Calculated properties

Calculations on SiGe (R-3m) ((10-10) plane strained biaxially by +2%) with PET-OMat-S (machine-learned potential) (remark: without LO-TO splitting) yield a highest Γ-point phonon frequency of 462 cm-1. In the lab, Si0.5Ge0.5 (diamond-type random alloy, Fd-3m) shows a highest zone-centre phonon of 490 cm⁻¹ (film, 300 K, Raman scattering).
Calculations on In$_{2}$GaSb$_{3}$ (Imm2) with DFT (PBEsol) yield a ρ$_{calc}$ of 5.656 g/cm3, an average nearest-neighbor distance of 2.708 angstrom, a unit-cell parameter a of 4.510 angstrom, a cell length b of 13.54 angstrom, a lattice constant c of 6.392 angstrom and a mean distance d$_{avg}$ of the 4 nearest atoms from the Sb site of 2.766 angstrom.